Ba2SrWO6 in Fm-3m | HSE06 | calculated lowest direct bandgap: 4.29 eV
Mg2SiSe4 in I-4 | HSE06 | calculated lowest direct bandgap: 3.36 eV
CuNaSe in P4/nmm, No. 129 | HSEsol | calculated lowest direct bandgap: 1.17 eV | crystallographic density D_x: 4.97 g/cm^3 | energy above the convex hull of competing phases: -19 meV/atom
Cs2NaAs7 in P21 | HSE06 | calculated lowest direct bandgap: 2.04 eV
Hg3AsS4Br in P63mc | HSE06 | calculated lowest direct bandgap: 2.57 eV
Pb₂SeS in R-3m, No. 166 | HSE06 | calculated lowest direct bandgap: 0.76 eV; vs measured: PbS0.5Se0.5 (alloy, Fm-3m): band gap = 0.33 eV (300 K)
wurtzite-stannite SnHgAg₂S₄ | HSE06 | calculated lowest direct bandgap: 1.03 eV; vs measured: band gap = 1.32 eV (wurtzite-stannite)
PbSe in R-3c, No. 167 | HSE06 | calculated lowest direct bandgap: 1.60 eV; vs measured: PbSe (rocksalt, Fm-3m): smallest direct gap = 0.29 eV (300 K)
Ba₂PI in R-3m, No. 166 | PBE | calculated lowest direct bandgap: 1.35 eV
NbLi₂RbS₄ in I-42m, No. 121 | HSE06 | calculated lowest direct bandgap: 3.08 eV
MoAcBO₆ in P2₁, No. 4 | HSE06 | calculated lowest direct bandgap: 5.59 eV
V₃Ra₂K₂F₁₂ in P-3m1, No. 164 | r2SCAN+rVV10 | calculated lowest direct bandgap: 2.64 eV
ZrRbCsF₆ in R3, No. 146 | HSE06 | calculated lowest direct bandgap: 9.09 eV
BeBaGe₂S₆ in C2, No. 5 | r2SCANh | calculated lowest direct bandgap: 3.59 eV | crystallographic density D_x: 3.01 g/cm^3 | energy above the convex hull of competing phases: 94 meV/atom
MnSe in Cc, No. 9 | HSE06 | calculated lowest direct bandgap: 2.85 eV; vs measured: MnSe (F-43m): band gap = 3.4 eV (film)
Ti₂AcKO₆ in R3m, No. 160 | HSE06 | calculated lowest direct bandgap: 3.44 eV
tetragonal InTlSe₂ | HSE06 | calculated lowest direct bandgap: 1.13 eV; vs measured: smallest direct gap = 1.36 eV (TlSe type, single crystal, forbidden direct transition, extrapolated to zero pressure, optical absorption)
ZnPbCs₂F₆ in Fm-3m, No. 225 | HSE06 | calculated lowest direct bandgap: 6.48 eV
MnK₂S₂ in Ibam, No. 72 | HSE06 | calculated lowest direct bandgap: 3.78 eV
OsCrBa₂O₆ in Fm-3m, No. 225 | r2SCAN+U | calculated lowest direct bandgap: 1.94 eV
CrScN₂ in R-3m, No. 166 | HSE06 | calculated lowest direct bandgap: 2.51 eV
CdLuRbF₆ in P-6, No. 174 | HSE06 | calculated lowest direct bandgap: 7.20 eV
rock-salt CsH in Fm-3m | r2SCAN | calculated lowest direct bandgap: 2.68 eV; vs measured: band gap = 4.4 eV (at zero pressure)
stannite InZn₂CuS₄ | HSE06 | calculated lowest direct bandgap: 2.05 eV